Si3N4, (0001)-cut slab, thickness ≈ 7 Å, Sb substituted for the outermost N | HSE06@PBE | calculated smallest direct gap 2.430 eV
hexagonal diamond Si (space group P63/mmc), (0001) surface, 15.9 Å film, hydrogen-capped | PBEsol | calculated smallest direct gap 1.110 eV; vs experiment: bulk Si (phase not stated): smallest direct gap = 3.4 eV (4.2 K, at the Γ point)
MgZnSSe (space group P3m1), (11-20) surface, 4.0 Å film | PBE0@PBE | calculated smallest direct gap 4.908 eV
CaBiS2F (space group P4/nmm, No. 129) | HSE03 | calculated smallest direct gap 1.081 eV
Al4PAsSb2 (space group Cm), (010) surface, 4.1 Å film | PBEsol | calculated smallest direct gap 1.825 eV
(100)-oriented Pb4SnS5 surface (space group I4/mmm, No. 139), 8.5 Å thick | PBE | calculated smallest direct gap 1.245 eV
BiSbSe2Te (space group R3m, No. 160) | optB88-vdW | calculated smallest direct gap 0.396 eV; vs experiment: BiSbSe2Te (tetradymite solid solution, R-3m): band gap = 0.3 eV (77 K, scanning tunneling spectroscopy)
(010)-oriented Ge3SSeTe surface (space group Cm, No. 8), 4.0 Å thick | HSE06 | calculated smallest direct gap 1.737 eV
ZnWO4 (space group C2/c, No. 15) | r2SCAN0 | calculated smallest direct gap 5.813 eV
ZrSiN2O (space group Cc), (010) surface, 8.6 Å film | HSE06 | calculated smallest direct gap 3.704 eV
alumotantite (AlTaO4), (010)-oriented surface, 16.9 Å thick | HSE06@PBE | calculated smallest direct gap 5.242 eV
MgCdZnTe3 (space group P3m1) | PBE | calculated smallest direct gap 0.966 eV
(100)-oriented Cd4ZnTe5 surface (space group Imm2, No. 44), 4.6 Å thick | HSE06@PBE | calculated smallest direct gap 2.685 eV; vs experiment: Cd0.8Zn0.2Te (alloy, F-43m): optical gap = 1.57 eV (300 K, transmission cut-on energy, optical transmission)
(11-20)-oriented YAlO3 surface (space group R-3c, No. 167), 8.0 Å thick | PBE | calculated smallest direct gap 3.878 eV
rutile SnO2 | HSE06@PBE | calculated smallest direct gap 2.754 eV; vs experiment: band gap = 3.6 eV (300 K, optical)
AlAs | PBE | calculated smallest direct gap 1.986 eV; vs experiment: smallest direct gap = 2.95 eV (cubic)
(100)-oriented Sc3Al2N5 surface (space group C2/m, No. 12), 13.2 Å thick | PBE | calculated smallest direct gap 0.981 eV
GaAl2P3 (space group P3m1), (11-20) surface, 3.9 Å film | AM05 | calculated smallest direct gap 2.230 eV
(110)-oriented SnGeO4 surface (space group I41md, No. 109), 9.4 Å thick | HSE06 | calculated smallest direct gap 3.167 eV
(11-20)-oriented Pb2SeTe surface (space group R-3m, No. 166), 8.9 Å thick | HSE06 | calculated smallest direct gap 1.460 eV; vs experiment: bulk PbSe0.5Te0.5 (alloy, Fm-3m): band gap = 0.3 eV (300 K, optical gap)
AlBr3 (space group C2/m), sheet, 2 layers | HSE06@PBE | calculated smallest direct gap 5.083 eV
PbS (space group P63mc, No. 186) | HSE06 | calculated smallest direct gap 1.329 eV; vs experiment: PbS (rocksalt, Fm-3m): smallest direct gap = 0.41 eV (300 K, direct)
PtS2 (space group P-3m1, No. 164) | SCAN | calculated smallest direct gap 0.939 eV
(10-10)-oriented wurtzite GaAs surface, 3.5 Å thick | HSE06@PBE | calculated smallest direct gap 2.589 eV; vs experiment: bulk GaAs (F-43m): band gap = 1.4 eV (300 K)